First-principles data

tetragonal SrRuSi (P4/nmm, No. 129) | r²SCAN+rVV10 | E$_{f}$: -0.63 eV/atom
monoclinic ordered CuIn$_{0.4}$Al$_{0.6}$O$_{2}$ (C2/m, No. 12) | r2SCAN | E$_{f}$: -1.86 eV/atom
CuMg2InW4O16 (P2/c) | HSE06 | E$_{f}$: -2.13 eV/atom
orthorhombic La$_{4}$Pd$_{3}$Cu (Pmm2, No. 25) | r2SCAN | E$_{f}$: -0.67 eV/atom
monoclinic YbCo$_{7}$F$_{16}$ (C2, No. 5) | r²SCAN+U | E$_{f}$: -2.53 eV/atom
tetragonal Hf$_{2}$Ti$_{6}$N$_{8}$Te (I4/mmm, No. 139) | r2SCAN | E$_{f}$: -1.81 eV/atom
YZn2 (P6/mmm) | r2SCAN | E$_{f}$: -0.44 eV/atom; vs measured: YZn2 (Imma): formation enthalpy -143.8 kJ/mol (powder, 298 K, zinc vapour pressure by dew point)
orthorhombic AgSe (Cmcm, No. 63) | r2SCAN | E$_{f}$: -0.07 eV/atom
Li2Hf3N4 (P63mc) | r2SCAN | E$_{f}$: -1.56 eV/atom
Nd2Ni2In (Cmmm) | r2SCAN | E$_{f}$: -0.46 eV/atom
monoclinic LaPtAuSn$_{2}$ (P2$_{1}$/m, No. 11) | r2SCAN | E$_{f}$: -0.87 eV/atom
cubic FeCo$_{3}$Al$_{4}$ (Im$\bar{3}$m, No. 229) | r2SCAN | E$_{f}$: -0.45 eV/atom
triclinic CrWO$_{6}$ (P$\bar{1}$, No. 2) | r²SCAN+U+rVV10 | E$_{f}$: -1.72 eV/atom
NaSbO2 (C2/c) | r2SCAN | E$_{f}$: -1.61 eV/atom
orthorhombic NdAlO$_{3}$ (Imma, No. 74) | r2SCAN | E$_{f}$: -3.60 eV/atom; vs measured: NdAlO3 (perovskite, R-3c): formation enthalpy -1794.1 kJ/mol (298 K)
orthorhombic Rb$_{3}$Y$_{3}$Se$_{4}$S$_{2}$ (Cmcm, No. 63) | r2SCAN | E$_{f}$: -2.07 eV/atom